Calculated properties

When Rh₃Co₅ [Pmm2, no. 25] is calculated with GGA-PBEsol, the lattice constant a is 2.589 Å, the lattice constant b is 8.201 Å, the lattice constant c is 4.414 Å, the density is 10.69 g/cm³ and the mean distance to the nearest neighbour is 2.480 Å.

We ran LDA on SrBa₂PbTe₄ [P2/m, no. 10] and found that its theoretical band gap is 1.68 eV.

When TaWV2S8 [P3m1] is calculated with rVV10, the lowest optical phonon at the zone centre (negative if imaginary) is 16.13 cm⁻¹.

Experiment gives unstrained YN (Fm-3m) a volume of 14.65 Å³/atom (diffraction). When rock salt YN (uniaxial strain ε = +1.5% along [001]) is calculated with HSE06, the volume is 14.7 Å³ per atom.

When ZrSnS₂Se₂ [P3m1, no. 156] (+2.4% (0001) biaxial strain, out-of-plane dimension fixed) is calculated with LDA, the hole mass (harmonic mean over directions) is 0.653 m_e.

We ran optB88-vdW on CuInSn₆ [R-3, no. 148] and found that its density of states within about 0.2 eV of the Fermi level is 0.491 states/eV per atom.

We ran r²SCAN on In4Al2N3As3 [P3m1] (at 3 GPa) and found that its volume is 19.0 Å³ per atom.

We ran r²SCAN on TlAgMnSnCl₆ [R3, no. 146] and found that its mean electron effective mass is 0.95 electron masses.

When Ag₂GeS₂Te [Cmc2₁, no. 36] is calculated with HSE06, the density is 5.216 g/cm³, the mean distance to the nearest neighbour is 2.383 Å, the lattice constant a is 12.09 Å, the lattice constant b is 7.290 Å, the lattice constant c is 6.937 Å and the mean distance from the Ge site to its 2 nearest neighbours is 2.190 Å.

When Cr2GeN [P63/mmc] (on the lattice of Ti2GeN) is calculated with PBEsol+DMFT, the theoretical band gap is 0.00 eV.

We ran GGA-PBEsol on Cs₂CaPbBr₆ [Fm-3m, no. 225] and found that its theoretical band gap is 3.62 eV.

When Sn₂Cd₂SeTe₃ [C2/m, no. 12] is calculated with PET-MAD-S 1.6 (machine-learned potential) (remark: without LO-TO splitting), the highest zone-center phonon frequency is 126 cm⁻¹.